Benchmark for MnH3C7O3 (P-1)

Volume
- calculated, HSE06+D3: 12.14 Å³/atom
- calculated, PET-OMAD-S+D3(BJ) (machine-learned potential): 11.61 Å³/atom
- calculated, rVV10: 11.58 Å³/atom
- calculated, r2SCAN+rVV10: 11.41 Å³/atom
- calculated, r2SCAN+D3(BJ): 11.64 Å³/atom
- measured: 12.14 Å³/atom (150 K, diffraction)